Calculated properties

Compound	Space group	System	Theory	Remark	Result	measured
SrCaCo$_{2}$O$_{5}$	#47	-	DFT-PBEsol	-	longest O–neighbour distance in the first coordination sphere 1.998 angstrom	-
Ga$_{2}$BiCl	#187	-	PET-OMAD-S (machine-learned potential)	doubtful: it includes the strain energy of another functional's geometry	heat of formation -0.16 eV/atom	-
CuCo	#166	-	MACE-MPA-0 (machine-learned potential)	-	Voigt–Reuss–Hill shear modulus 76.98 GPa; Young's modulus E in the Hill approximation 201.4 GPa; c$_{11}$ 331.1 GPa; c$_{12}$ 149.3 GPa; c$_{13}$ 84.36 GPa; c$_{33}$ 292.1 GPa	-
Co$_{2}$AgAl	#225	-	PW91	-	net magnetization 0.33 μ_B/atom	-
Si6Ge5C	Cm	+3.6% shear strain between [001] and [010]	HSEsol	-	computed E$_{g}$ 0.65 eV	-
AlBSb$_{2}$	#160	biaxially strained by +2.25% in the (0001) plane, cell otherwise fixed	DFT (r2SCAN)	doubtful: the average over energy may be far from the value at the Fermi level itself, and can even change the other way	density of states N(E) averaged over approximately E$_{F}$ ± 0.2 eV 0.024 states/eV per atom	-
wurtzite GaP	#186	biaxially strained by -0.5% in the (0001) plane	TASK	-	harmonic mean of the directional hole effective masses 0.300 m0	unstrained GaP (F-43m): hole mass = 0.5 m_e (mean value)
Al$_{2}$O$_{3}$	#148	ε_[0001] = -1%, uniaxial	DFT-PBEsol	-	computed E$_{g}$ 5.80 eV	unstrained Al2O3 (R-3c): band gap = 8.8 eV